{"compound": "cubic barium stannate", "method": "PET-MAD-S 1.6 (machine-learned potential)", "G_Hill [GPa]": 103.8, "VRH Young's modulus [GPa]": 254.1, "C11 [GPa]": 295.6, "C12 [GPa]": 82.30, "C44 [GPa]": 101.9, "measured": "shear modulus 99.9 GPa (cubic, ceramic, 298 K, about 95% dense), Young's modulus 244 GPa (cubic, ceramic)"}
{"compound": "MoW7", "space_group": "P-4m2", "system": "+1% axial strain in the [110] direction", "method": "DFT (PBEsol)", "remark": "doubtful", "N(E) within ~0.2 eV of EF [states/eV per atom]": 0.397}
{"compound": "Al3As2Sb", "space_group": "Cm", "system": "on the lattice of Ga3As2Sb", "method": "r2SCAN meta-GGA", "nearest-neighbor distance averaged over all atoms [Å]": 2.486, "mean bond length between the Al site and its 4 nearest neighbours [Å]": 2.524}
{"compound": "AlCu", "space_group": "P63/mmc", "method": "DFT (PBEsol)", "mean atomic volume [A^3/atom]": 15.3, "measured": "AlCu (C2/m): volume 14.03 Å³/atom (diffraction)"}
{"compound": "TiLa2CaO6", "space_group": "P21/c", "method": "MACE-MPA-0 (machine-learned potential)", "compression modulus [GPa]": 139}
{"compound": "Ga6P2AsSb3", "space_group": "Pm", "method": "DFT (PBEsol)", "remark": "without LO-TO splitting", "highest phonon wavenumber at q = 0 (without LO–TO splitting) [1/cm]": 338}
{"compound": "SrB12Si", "space_group": "P4/mmm", "method": "SevenNet-l3i5 (machine-learned potential)", "C11 [GPa]": 314.5, "C12 [GPa]": 49.81, "C13 [GPa]": 52.87, "C33 [GPa]": 339.3, "C44 [GPa]": -15.58}
{"compound": "Fe2RuTiO6", "space_group": "R3", "method": "PET-OMat-S (machine-learned potential)", "remark": "without LO-TO splitting", "highest phonon wavenumber at q = 0 (without LO–TO splitting) [1/cm]": 653}
{"compound": "MoSTe", "space_group": "P-3m1", "system": "under biaxial strain of +1.6% in the (0001) plane", "method": "DFT-LDA", "mean atomic volume [A^3/atom]": 21.2}
{"compound": "HgZn5Se6", "space_group": "Pm", "method": "DFT (PBEsol)", "average electron effective mass [m_0]": 0.06}
{"compound": "normal spinel magnesium orthostannate", "method": "DFT (PBE)", "compression modulus [GPa]": 140}
{"compound": "GaIn3Te2Se2", "space_group": "F222", "system": "under biaxial strain of +1.5% in the (010) plane, other dimensions fixed", "method": "DFT (PBE)", "energy relative to the unstrained structure [meV/atom]": 2.216, "mean in-plane stress σ∥ (positive = tensile) [GPa]": 0.792}
{"compound": "MnTi2As2O10", "space_group": "P21/c", "method": "PBE+U", "mean atomic volume [A^3/atom]": 13.4}
{"compound": "4H-silicon carbide", "system": "under biaxial strain of -3.6% in the (0001) plane", "method": "DFT (PBEsol)", "lattice strain Δd/d0 of the (0001) planes [%]": 0.805}
{"compound": "Al7GaAs8", "space_group": "C2/m", "system": "-2.25% axial strain in the [100] direction", "method": "GFN1-xTB (tight binding)", "remark": "doubtful: it relaxed to a cell whose proportions differ from the given one's by over 8%", "mean atomic volume [A^3/atom]": 16.9}
{"compound": "BiVNiO6", "space_group": "Cc", "method": "r2SCAN+rVV10", "magnetic moment [μB per atom]": 0.22}
{"compound": "platinum monogermanide", "space_group": "P63mc", "method": "rev-vdW-DF2", "mean atomic volume [A^3/atom]": 17.8, "measured": "PtGe (Pnma): volume 16.08 Å³/atom (diffraction)"}
{"compound": "ilmenite (FeTiO3)", "system": "under biaxial strain of +1.2% in the (0001) plane", "method": "DFT (PBE)", "magnetic moment [μB per atom]": 0.80}
{"compound": "NbMoN2", "space_group": "R-3m", "method": "PW91", "remark": "doubtful: it includes the strain energy of another functional's geometry", "E_f [eV atom⁻¹]": -0.55}
{"compound": "BiSb3Se4Te2", "space_group": "Pm", "system": "under biaxial strain of +3% in the (001) plane, other dimensions fixed", "method": "MACE-MPA-0+D3(BJ) (machine-learned potential)", "energy relative to the unstrained structure [meV/atom]": 14.12, "mean in-plane stress σ∥ (positive = tensile) [GPa]": 2.466}
{"compound": "GeBiSbTe4", "system": "sheet, -2% in-plane uniaxial strain perpendicular to the shortest lattice vector", "method": "DFT-LDA", "remark": "doubtful", "electron affinity [eV]": 5.10}
{"compound": "KLaTi2O6", "space_group": "Amm2", "method": "HSE06 hybrid DFT", "calculated minimum direct band gap [eV]": 3.591}
{"compound": "HfTi2CN2", "space_group": "Immm", "system": "under biaxial strain of -2.4% in the (100) plane", "method": "DFT (PBEsol)", "distance from N to its farthest first-shell neighbor [Å]": 2.180, "lattice strain Δd/d0 of the (100) planes [%]": 1.404}
{"compound": "Cu3AgBr4", "space_group": "P-43m", "method": "GFN1-xTB (tight binding)", "compression modulus [GPa]": 48}
{"compound": "MgSr3O4", "space_group": "P4/mmm", "system": "lattice parameters set to Ca3MgO4 values", "method": "SevenNet-0 (machine-learned potential)", "G_Hill [GPa]": 55.26, "VRH Young's modulus [GPa]": 151.4, "C11 [GPa]": 266.8, "C12 [GPa]": 208.8, "C13 [GPa]": 107.4, "C33 [GPa]": 370.2}
{"compound": "MoHf4W3Si8", "space_group": "Pm", "method": "DFT-LDA", "mean atomic volume [A^3/atom]": 15.0}
{"compound": "ZnMgF4", "space_group": "Cmmm", "method": "SevenNet-l3i5 (machine-learned potential)", "lowest optical-branch frequency at the BZ center (negative for an imaginary mode) [1/cm]": 75.18}
{"compound": "SnGeO4", "space_group": "Cmmm", "method": "GW (G0W0@PBEsol)", "calculated VBM–CBM gap [eV]": 2.13}
{"compound": "AlGa2InO6", "space_group": "Cm", "system": "under biaxial strain of -1% in the (010) plane", "method": "revPBE+D3(BJ)", "remark": "doubtful", "harmonic average of the effective mass of holes over crystal directions [m_0]": 1.888}
{"compound": "Sn2LaKO6", "space_group": "P4/mmm", "system": "pressurized to 2.5 GPa", "method": "r2SCAN meta-GGA", "calculated VBM–CBM gap [eV]": 2.45}
{"compound": "PbSi3C2Ge2", "space_group": "Cm", "method": "DFT-LDA", "N(E) within ~0.2 eV of EF [states/eV per atom]": 0.266}
{"compound": "ZnGeN2", "space_group": "R3m", "system": "+2% uniaxial strain along [0001]", "method": "DFT (PBEsol)", "mean atomic volume [A^3/atom]": 11.7, "measured": "unstrained ZnGeN2 (Pna21): volume 11.40 Å³/atom (diffraction)"}